Mg3ZnV2O8 (R-3m), +1.2% uniaxial strain along [0001] by DFT (PBEsol) => average volume per atom 10 Å³/atom
Co$_{2}$GeMoSi$_{2}$Ti$_{3}$ (No. 38) by PBEsol+DMFT => maximum dynamically screened moment of a d shell in the paramagnetic state 0.184 Bohr magnetons, largest instantaneous d-shell moment m$_{inst}$ 1.721 Bohr magnetons, quasiparticle mass enhancement 1.267
Cu$_{7}$Si$_{2}$ (No. 164), at p = 12 GPa by MACE-MPA-0 (machine-learned potential) => average volume per atom 11 Å³/atom
BaZn$_{2}$ (No. 15) by PET-MAD-S 1.6 (machine-learned potential) => ΔE$_{f}$ -0.2 eV/atom
Ca$_{6}$Ga$_{2}$O (No. 225) by SevenNet-l3i5 (machine-learned potential) (remark: without LO-TO splitting) => highest phonon wavenumber at q = 0 (without LO–TO splitting) 273 cm-1
CdF2 (Pnma), +3% biaxial strain in the (010) plane by DFT (PBEsol) => average electron effective mass 0.32 m0; vs measured: unstrained CdF2 (Fm-3m): electron mass 0.4 m_e
CrS$_{4}$Se$_{2}$V$_{2}$ (No. 156), biaxially strained by +0.75% in the (0001) plane by rev-vdW-DF2 => lattice strain Δd/d$_{0}$ of the (0001) planes -0.391 %
B$_{3}$Cr (No. 166) by r2SCAN meta-GGA => average volume per atom 7 Å³/atom
CuO$_{7}$Y$_{4}$ (No. 12) by TM (remark: doubtful: it includes the strain energy of another functional's geometry) => ΔE$_{f}$ -3.1 eV/atom
ZrTl2Ga (I4/mmm) by RPA@r2SCAN => ΔE$_{f}$ -0.1 eV/atom
Li10SiP2Se12 (P42mc), -0.5% uniaxial strain along [100] by DFT (PBEsol) (remark: doubtful) => harmonic mean of the directional hole effective masses 1.768 m0
ordered Hf$_{0.75}$Ti$_{0.25}$Se$_{2}$ (No. 166), at p = 3 GPa by rev-vdW-DF2 => average volume per atom 23 Å³/atom
Al$_{4}$Co$_{2}$Pt (No. 44) by SevenNet-l3i5 (machine-learned potential) => lowest optical-branch frequency at the BZ center (negative for an imaginary mode) -40.98 cm-1
Ba$_{4}$N$_{2}$S (No. 227) by HSE06 hybrid DFT => computed lowest direct band-gap energy E$_{dir}$ 1.514 eV
SeTeTlY (No. 187) by BEEF-vdW => average electron effective mass 0.44 m0
NaCl-type CdTe, biaxially strained by -1.5% in the (110) plane by DFT (PBEsol) => average volume per atom 27 Å³/atom; vs measured: unstrained CdTe (F-43m): volume 34.01 Å³/atom (diffraction)